According to DFT (r2SCAN), Sr-åkermanite (distrontium magnesium disilicate) has a static εr of 7.8. Measurements on it find a static permittivity of 8.3 (polycrystal, microwave measurement).

According to r2SCAN+U with the gap of HSE06, with independent particles, brannerite-type MgV2O6 (C2/m) has an imaginary part of the film's refractive index at 193 nm of 0.96 and a refractive index n of the film at 193 nm of 2.02.

At the DFT (r2SCAN) level, BiCuPtS₃ (P2₁2₁2₁, #19) shows a mean atomic volume of 20.2 Å3/atom. In the lab, it shows a volume of 20.32 Å³/atom (diffraction).

At the r2SCAN+rVV10 level, Cu₂ZnGeTeS₃ (P1, #1) shows a formation energy per atom of -0.44 eV per atom.

At the Boltzmann equation in r2SCAN level, AgGaAl₄S₈ (P4̄2m, #111) shows a ratio of coherence conductivity κc to total lattice thermal conductivity κL at 300 K (BTE with the r2SCAN functional) of 6.11 %, a mean relative phonon linewidth at 300 K (r2SCAN) of 1.7 % and an average κL at 300 K (BTE, r2SCAN) of 3.58 W/m·K.

At the r2SCAN+rVV10 level, CaZnSe2 (Pmn21) shows a net spin moment of 0.00 μB per atom.

According to Boltzmann equation in the hybrid HSE06, Zn₂GeS₄ (I4̄2m, #121) has a HSE06 BTE fraction of phonon thermal conductivity arising from intermode tunneling at 300 K of 0.65 %, a κ_lat anisotropy (most conductive over least conductive direction) at T = 300 K in HSE06 of 1.63, a lowest principal lattice thermal conductivity κ_lat at T = 300 K with the HSE06 hybrid functional of 10.48 W/m·K, a mode-averaged phonon linewidth normalized by frequency at 300 K with the HSE06 hybrid functional of 1.5 % and a mean phonon thermal conductivity at 300 K from Boltzmann transport with the HSE06 hybrid functional of 12.66 W/m·K.

According to strained cells' levels (r2SCAN, without spin-orbit coupling), Cd₂TeSe (R3m, #160) has a deformation potential Ξ of the conduction band of 3.7 eV.

According to DFT (r2SCAN), TaNiAl (Amm2) has a bulk modulus B0 of 191 GPa.

At the r2SCAN+rVV10 level, Zr₂CuSi₄(061) (Cmcm, #63) shows an E_surf of 1.89 J m⁻².

According to r2SCAN+rVV10, Mg₄CdS₅ (R3m, #160) has a mean atomic volume of 23.0 Å3/atom.

At the DFT (r2SCAN) level, ZrFe₃Si₂ (Pmmn, #59) (wavelength: 633, thickness: 10) shows a minimum principal-axis plasma energy ħω_p,min of 1.50 eV, a median-to-maximum ratio of the plasma frequencies along the three principal axes of 0.60, a reflectance at 633 nm of 52 %, a −ε1/ε2 at 633 nm of 0.00, a lightness L* of 76 and a CIELAB a* of 1.